Computed values

crystal  symmetry  case  functional  remark  result  measured
rock-salt cadmium sulfide  -  Sr at the Cd position (Sr_Cd), 1 of 16 replaced  OFR2  doubtful: it includes the strain energy of another functional's geometry  substitution energy -3.08 eV  -
GeSi13  P1, no. 1  neutral Si monovacancy (V_Si) (site 3 of 7), Ge-rich environment, 42 atoms per supercell  vdW-DF3-opt1  doubtful: it includes the strain energy of another functional's geometry  formation energy 3.29 eV  -
Sc-Pd-Ga compound Sc5PdGa4  P4/mmm, no. 123  (110) facet, 9.4 Å slab  r²SCAN+SOC  -  density of states within about 0.2 eV of the Fermi level 0.743 states/eV per atom  -
HgZn2SSe2  Imm2  P substituting for Se (next to 2 Hg and 2 Zn), 1 in 10  vdW-DF3-opt2  doubtful: it includes the strain energy of another functional's geometry  substitution energy 1.37 eV  -
Cd2Hg4SeS5  P1  -  r2SCAN  -  volume 26.5 Å³ per atom  -
alpha-nickel molybdate  -  -  r²SCAN+rVV10  -  calculated widest gap near the Fermi level 2.315 eV; calculated gap between filled and empty levels 2.315 eV  band gap = 2.2 eV
Co-Pt-Ni compound CoPtNi2  I-4m2, no. 119  (100) facet, 7.2 Å slab  r2SCAN  -  magnetic moment 1.03 μB per atom  -
strontium disulfide  C2/c, no. 15  neutral S monovacancy (V_S), 24-atom simulation cell  ωB97X  -  calculated widest gap near the Fermi level 7.450 eV; calculated gap between filled and empty levels 7.450 eV  SrS2 (C2/c): band gap = 2.47 eV (nanostructure, diffuse reflectance)
In5As2Sb3  Cm, no. 8  neutral In-on-Sb antisite defect (In_Sb) (site 1 of 2), 30-atom supercell, elemental reference states  BEEF-vdW  doubtful: it includes the strain energy of another functional's geometry  formation energy 1.43 eV  -
LaY3Hf3ZrO14  R-3m  -  SevenNet-0 (machine-learned potential)  -  elastic constant C44 86.96 GPa; highest zone-centre vibration of the computed cell 767.0 cm⁻¹; energy of mixing from LaY3Hf4O14 and LaY3Zr4O14 in the R-3m structure 0.088 meV/atom; Poisson's ratio (Hill average) 0.282; longitudinal speed of sound in a polycrystal 6.298 km/s; transverse speed of sound in a polycrystal 3.467 km/s  -
TiNb2Ge6 (titanium niobium germanide)  C222, no. 21  (001) facet, 6.8 Å slab  PBEsol  -  surface energy 2.05 J/m²  -
CoZnO2 (cobalt zinc oxide)  Pc, no. 7  F at the O position (F_O) (next to 3 Co and 1 Zn), 1 of 16 replaced  r2SCAN  -  largest spin moment on one atom 2.377 μB  -
TaFeGe (tantalum iron germanide)  P63mc, no. 186  (11-20) facet, 8.1 Å slab  PET-OMat-S (machine-learned potential)  -  surface energy 1.92 J/m²  -
B19′ TiPd (010)  -  13.6 Å slab  r2SCAN  -  work function 4.16 eV  -
V-Mn-Ru compound V2MnRu3  P4/mmm, no. 123  (110) facet, 8.5 Å slab  PBEsol  not the ground state  magnetic moment 0.58 μB per atom  -
rutile germanium dioxide  -  Ni at the Ge position (Ni_Ge), 1 of 16 replaced  DD-r²SCANH  doubtful  calculated widest gap near the Fermi level 3.359 eV  undoped GeO2 (rutile, P42/mnm): optical gap = 5.35 eV (direct-allowed transition)